Calculated properties

When a W_Mo center in Ti-Mo-Al compound Ti3Mo3Al2 in R32 (1-in-12 replacement) is calculated with r2SCAN meta-GGA, the energy of substitution is 0.30 eV.
We ran HSE06 hybrid DFT on the (010) surface of Co2PtNi3 in Amm2 (3.9 Å film) (remark: doubtful: the run may have ended in a false, metastable or unconverged electronic or spin state) and found that its work function is 4.54 eV.
We ran DFT (PBEsol) on an O_S center in La8AsTe4S3 in R-3m (1-in-6 replacement) and found that its N(E) within ~0.4 eV of EF is 0.475 states/eV per atom.
We ran PET-OMAD-S+D3(BJ) (machine-learned potential) on alpha-cristobalite GeO2 in P41212 and found that its mean atomic volume is 13.9 Å³/atom. Experimentally, GeO2 (P42/mnm) has a volume of 9.22 Å³/atom (diffraction).
When pyrite-type palladium diselenide is calculated with DFT (PBEsol), the mean atomic volume is 19.4 Å³/atom. As measured, PdSe2 (Pbca) has a volume of 21.20 Å³/atom (diffraction).
When a V_Ag^0 center (next to 2 Ag, 3 Hf and 6 Zn) in Hf-Ag-Zn compound HfAgZn in P-62m (27-site supercell, all Δμ = 0 relative to the elemental phases) is calculated with HSE06 hybrid DFT (remark: doubtful: it includes the strain energy of another functional's geometry), the ΔEf is 0.96 eV.
When strontium platinum aluminum silicide (Sr2Pt4Al3Si) in C222 is calculated with r2SCAN meta-GGA, the N(E) within ~0.4 eV of EF is 0.477 states/eV per atom.
When CdLi2SiTeSe3 in Cm is calculated with PET-OMAD-S (machine-learned potential), the mean atomic volume is 24.8 Å³/atom.
When a (100) thin film of manganese germanide (Mn5Ge) (~7 Å thick) is calculated with r2SCAN meta-GGA, the magnetization M is 2.34 μB per atom.
When a neutral H interstitial in V6MnCo in P4/mmm (32-atom cell) is calculated with r²SCAN-L, the N(E) within ~0.4 eV of EF is 0.874 states/eV per atom.
When the (100) surface of Fe5Sn in C2/m (14.3 Å film) is calculated with DFT (PBEsol), the calculated band gap Eg is 0.00 eV.
When hafnium titanium silicide (Hf2TiSi2) in P4/mbm is calculated with r2SCAN meta-GGA, the mean atomic volume is 17.1 Å³/atom.
When a (100) film of SrTiN2 (about 10 Å thick, with Hf for the outermost Ti) is calculated with DFT (PBEsol), the valence band maximum below the vacuum level is 3.00 eV.
We ran r²SCAN+rVV10 on a Cd_In center in silver indium aluminum telluride (Ag2InAlTe4) in I-4 (1-in-5 replacement) and found that its calculated widest gap in the density of states around EF is 1.121 eV and its calculated gap between the highest occupied and lowest unoccupied levels is 0.000 eV.
We ran r²SCAN+SOC on Sn3Si5C3Ge5 in Pm and found that its N(E) within ~0.4 eV of EF is 0.072 states/eV per atom.
When AcLaTl2Te2Se2 in P2/m is calculated with HSE06 hybrid DFT, the ΘD (elastic) is 160.3 K.
When the (100) surface of ScFeC2 in P4/nmm (6.6 Å film) is calculated with PBEsol+SOC, the work function is 3.82 eV.
When a Rh_Au^0 center in Rh-Au-Cu compound RhAuCu2 in P4/mmm (32-site supercell, all Δμ = 0 relative to the elemental phases) is calculated with r2SCAN meta-GGA, the ΔEf is 0.58 eV.
We ran optPBE-vdW on the (100) facet of InBa2O3F in P4/nmm (thickness t = 8.3 Å) and found that its electron affinity χ is 2.92 eV.
We ran DFT (PBEsol) on a V_In^0 center (9-fold site) in Sr-In compound Sr2In in P31m (Sr-rich environment, 27 atoms per supercell) and found that its ΔEf is 0.29 eV.
We ran DFT (PBEsol) on the (101) facet of V-Mo-Rh compound V5Mo4Rh in P4/mmm (thickness t = 11.9 Å) and found that its work function is 3.79 eV.
We ran DFT (PBEsol) on a Co_Ni center (site 3 of 3) in platinum palladium nickel germanide (Pt4PdNi3Ge8) in Cm (1-in-6 replacement) and found that its energy of substitution is -0.03 eV.
We ran DFT (PBEsol) on a Pt_Ni center (site 3 of 4) in Fe-Pd-Ni compound Fe2PdNi9 in P4/mmm (1-in-36 replacement) and found that its N(E) within ~0.4 eV of EF is 1.035 states/eV per atom, its DOS spin polarization near EF is -52.96 %, its total magnetization of the cell is 46.11 Bohr magnetons and its largest on-site spin moment is 2.861 Bohr magnetons.
We ran DFT (PBEsol) on a V_Mn^0 center in Mn-Pd-Ga compound MnPd2Ga in P4/mmm (periodic cell with 32 atoms) and found that its average outward displacement of the defect's nearest neighbors is -0.034 Å and its maximum atomic displacement in the host lattice is 0.092 Å.
When an As_P center in FeZnPO5 in P-1 (1-in-4 replacement) is calculated with HISS (remark: doubtful), the calculated widest gap in the density of states around EF is 4.487 eV.
We ran GAM on a Sb_Se center (site 4 of 7) in Zr3Hf2Se7Te3 in P1 (1-in-14 replacement) (remark: doubtful: it includes the strain energy of another functional's geometry) and found that its energy of substitution is 2.11 eV.
We ran r2SCAN meta-GGA on a B_C center (site 5 of 6) in Mo3TiSi2C6 in P3m1 (1-in-24 replacement) (remark: doubtful: the cells may differ in a second way, such as a distortion that only some of them made, so their differences needn't come from the stated change) and found that its N(E) within ~0.4 eV of EF is 0.398 states/eV per atom.
We ran SevenNet-0 (machine-learned potential) on CuClI in P-1 and found that its K0 is 8 GPa.
When the (10-10) facet of Sc-Pt-Ni-Au compound Sc4PtNi2Au in R-3m (thickness t = 3.9 Å) is calculated with r2SCAN meta-GGA, the mean nearest-neighbour (NN) spacing is 2.548 Å, the distance between the top and bottom atomic planes of the slab is 2.808 Å and the closest atom–atom distance is 2.325 Å.
We ran DFT (PBEsol) on rubidium magnesium iron hydride (Rb2MgFeH6) in P-3m1 and found that its K0 is 22 GPa.
When a Pb_In center (site 2 of 2) in indium gallium aluminum antimonide (In3Ga2AlSb6) in P-4m2 (1-in-6 replacement) is calculated with r2SCAN meta-GGA, the a is 4.511 Å, the unit cell dimension c is 19.25 Å, the mean distance between the dopant and its 4 nearest neighbours is 2.954 Å and the ΔV_atom/V_atom is 1.920 %.
We ran HSE06 hybrid DFT on Ag2ClBr in Fmm2 and found that its calculated band gap Eg is 2.71 eV.